Calculated properties

Crystal & Symmetry & System & Functional & Result & observed \\
\hline
K2AcLaS4 & P2/m & Zr substituting for La, 1 in 4 & r²SCAN & a 7.462 Å; unit-cell edge length b 4.299 Å; lattice parameter c 7.757 Å; average distance from the dopant site to its 6 nearest neighbors 2.709 Å; volume change per atom -2.492 % & - \\
Cs1 H2 O2 P1 & Pnma & - & HSE & a 8.700 Å; unit-cell edge length b 6.675 Å; lattice parameter c 8.114 Å; crystal density 2.789 g/cm^3; average nearest-neighbor distance 1.724 Å; min. internuclear distance 1.422 Å & a = 8.378, b = 6.627, c = 7.917 Å (298 K, diffraction, on the paper's own axes) \\
Hf1 S1 Te1 & - & nanosheet & r²SCAN & a 3.779 Å; unit-cell edge length b 6.579 Å; thickness excluding van der Waals radii 3.759 Å & - \\
PtIn2 & Fm-3m & Ta substituting for In, 1 in 16 & r²SCAN & a 6.397 Å; average distance from the dopant site to its 4 nearest neighbors 2.604 Å; volume change per atom -0.306 % & - \\